With PBEsol+D3, we obtain for neutral aluminum on the phosphorus site in Al₂In₂PSb₃ (P4̄m2, #115) (pure-element reservoirs, 32-atom supercell) (remark: doubtful: it includes the strain energy of another functional's geometry) a formation energy of 1.95 eV.
Calculations on CaAs2 (Pnma) with DFT (LDA) yield a volume of 21.5 Å³/atom.
When KNiF3 (Pm-3m) is measured, the band gap is 6.2 eV (cubic perovskite, approximate value). Calculations on perovskite potassium nickel trifluoride (Pm3̄m, #221) with TPSS yield a calculated widest gap near the Fermi level of 2.105 eV and a calculated gap between filled and empty levels of 2.105 eV.
With mBEEF, we obtain for PdBa₂Se(112̄0) (R3̄m, #166) (6.8 Å thick film) an electron affinity of 2.65 eV.
With DFT (r2SCAN), we obtain for CdSrBaAs₂ (Cmc2₁, #36) a hole mass (harmonic mean over directions) of 0.293 m_e.
With SOGGA, we obtain for mercury substituting for gallium (site 1 of 3) in Ga₅Zr₃ (Cmcm, #63) (substituted fraction x = 1/20) a density of states within about 0.4 eV of the Fermi level of 0.400 states/eV per atom.
Calculations on tungsten substituting for scandium (site 2 of 2) in Sc₄ZnC₂Bi (P6̄m2, #187) (substituted fraction x = 1/16) with r²SCAN+SOC yield a substitution energy of 0.62 eV.
Calculations on InZr₄C₂S(112̄0) (P6̄m2, #187) (5.0 Å thick film) with hybrid DFT (HSE06) (remark: doubtful: it includes the strain energy of another functional's geometry) yield a surface energy of 2.24 J/m2.
Calculations on Ga₃Sr₂(100) (Fdd2, #43) (10.4 Å thick film) with DFT (PBEsol) yield a work function of 2.46 eV.
With DFT (PBEsol), we obtain for sodium(111) (Im3̄m, #229) (14.5 Å thick film) (remark: doubtful) a density of states within about 0.2 eV of the Fermi level of 0.656 states/eV per atom.
With DFT (r2SCAN), we obtain for Li substituting for Mg (site 1 of 2) in Ba5SrMg4 (P4/mmm) (1 in 16) a density of states within about 0.4 eV of the Fermi level of 1.030 states/eV per atom.
Calculations on a neutral boron interstitial in AgAu₂ (I4/mmm, #139) (simulation box of 27 atoms) with DFT (r2SCAN) yield a largest shift of a host atom of 0.138 Å.
With DFT (r2SCAN), we obtain for Bi₃Mg₄Rb₄As (I4mm, #107) a formation energy of -0.66 eV/atom.
With optB88-vdW, we obtain for SrMo6Se8 (R-3) a density of states within about 0.4 eV of the Fermi level of 0.402 states/eV per atom.
With DFT (PBEsol), we obtain for AlInPAs(100) (Pmn2₁, #31) (6.1 Å thick film) an electron affinity of 4.80 eV.
Calculations on InAgZr₂ (I4/mmm, #139) with DFT (LDA) yield a density of states within about 0.4 eV of the Fermi level of 0.961 states/eV per atom.
Calculations on Al₂Ga₂NP₃(112̄0) (P3m1, #156) (9.2 Å thick film) with DFT (r2SCAN) yield an electron affinity of 3.64 eV.
With DFT (r2SCAN), we obtain for GaCu₂AgSc₄(101̄0) (R3̄m, #166) (4.0 Å thick film) a surface energy of 1.47 J/m2.
With DFT (r2SCAN), we obtain for a neutral Si vacancy in La3RhIn3Si2 (P31m) (27-atom cell, from the pure elements) a formation energy of 1.48 eV.
With PET-MAD-S 1.6 (machine-learned potential), we obtain for W₆NbTa₅ (Immm, #71) a volume of 16.9 Å³/atom.
Calculations on ThPo₂Br₂(001) (C2/m, #12) (13.5 Å thick film) with HSEsol (remark: doubtful: the gap is so narrow that the bands may be crossed or inverted) yield a calculated smallest direct gap of 0.278 eV.
With DFT (r2SCAN), we obtain for In₂PtRhBa(100) (P4/nmm, #129) (9.3 Å thick film) a work function of 3.51 eV.
With GW (G₀W₀@r²SCAN), we obtain for silicon substituting for nitrogen (site 1 of 4) in Al₃InN₄ (P2₁, #4) (substituted fraction x = 1/16) a calculated gap between filled and empty levels of 1.317 eV.
Calculations on MnHgF₆ (R3̄, #148) with DFT (r2SCAN) yield a lattice constant a of 5.081 Å and a lattice constant c of 14.22 Å.
Measurements on undoped InGaZnO4 (R-3m) find a band gap of 3.27 eV (powder, optical gap). Calculations on Fe substituting for In in InGaZnO4 (R3m) (1 in 4) with TPSSh yield a calculated widest gap near the Fermi level of 2.292 eV, a calculated gap between filled and empty levels of 2.292 eV, a net spin moment of the cell of 5 μB and a largest spin moment on one atom of 4.155 μB.
Calculations on Al₅P₄Sb (R3m, #160) with GW (G₀W₀@r²SCAN) yield a calculated widest gap near the Fermi level of 0.744 eV and a calculated gap between filled and empty levels of 0.744 eV.
With DFT (LDA), we obtain for antimony substituting for tin in SnBiAgS₄ (Imma, #74) (substituted fraction x = 1/4) a substitution energy of 0.82 eV.
With DFT (PBEsol), we obtain for AgCuF3 (Pnma) (remark: without LO-TO splitting) a highest zone-center phonon of 419 cm-1.
With WC, we obtain for silicon substituting for oxygen in tetragonal rutile vanadium dioxide (25% Si-doped) a density of states within about 0.4 eV of the Fermi level of 0.550 states/eV per atom, a spin polarisation near the Fermi level of 20.93 %, a net spin moment of the cell of 1.869 μB and a largest spin moment on one atom of 0.962 μB.
With DFT (r2SCAN), we obtain for Cd₄MgS₂Te₃(112̄0) (R3m, #160) (4.4 Å thick film) a surface energy of 0.25 J/m2.
Calculations on AuSr₂N (R3m, #160) with DFT (r2SCAN) yield an electron effective mass of 0.25 m_e.
With DFT (LDA), we obtain for SnGeSi₆ (Amm2, #38) a calculated gap between filled and empty levels of 0.040 eV.